Computed values

When potassium silver trifluoride (Pnma, No. 62) is calculated with DFT (r2SCAN), the site magnetic moment (max.) is 0.45 Bohr magnetons, the magnetisation μ0M is 0.00 T and the ferromagnetic stabilization energy relative to the lowest competing magnetic order is -31 meV per magnetic atom. When it is measured, the ordered moment is 0.47 μB (for Ag, give or take 0.15, at 2 K, by neutron diffraction, on a powder). When Ca6Pd5RhF24 (Fmmm, No. 69) is calculated with hybrid DFT (HSE06) (remark: the magnetic order is undecided), the site magnetic moment (max.) is 0.67 Bohr magnetons and the magnetisation μ0M is 0.02 T. We ran r²SCAN+rVV10 on BiCrBPTe6 (P1) (remark: the magnetic order is undecided) and found that its site magnetic moment (max.) is 3.09 Bohr magnetons, its magnetisation μ0M is 0.12 T and its ferromagnetic stabilization energy relative to the lowest competing magnetic order is 1 meV per magnetic atom. When CuInO3 (Pnma, No. 62) is calculated with hybrid DFT (HSE06), the site magnetic moment (max.) is 1.04 Bohr magnetons and the magnetisation μ0M is 0.00 T. When Zn2CrS4 (Pmn21, No. 31) is calculated with r²SCAN+rVV10, the site magnetic moment (max.) is 2.72 Bohr magnetons, the magnetisation μ0M is 0.00 T and the ferromagnetic stabilization energy relative to the lowest competing magnetic order is -7 meV per magnetic atom. We ran r²SCAN+U on TaWO4 (Pmn21, No. 31) and found that its site magnetic moment (max.) is 1.32 Bohr magnetons, its magnetisation μ0M is 0.08 T, its Fermi-level spin polarization magnitude is 32 % and its ferromagnetic stabilization energy relative to the lowest competing magnetic order is -32.1 meV per magnetic atom. When Ti2MnFeRuCu (P4/nmm, No. 129) is calculated with DFT (r2SCAN), the site magnetic moment (max.) is 3.48 Bohr magnetons, the magnetisation μ0M is 0.00 T, the Fermi-level spin polarization magnitude is 0.00 % and the ferromagnetic stabilization energy relative to the lowest competing magnetic order is -115 meV per magnetic atom. We ran DFT (r2SCAN) on Fe2SnGe (P21212, No. 18) (remark: the magnetic order is undecided) and found that its site magnetic moment (max.) is 2.78 Bohr magnetons, its magnetisation μ0M is 0.81 T, its Fermi-level spin polarization magnitude is 3 % and its ferromagnetic stabilization energy relative to the lowest competing magnetic order is 0.0 meV per magnetic atom.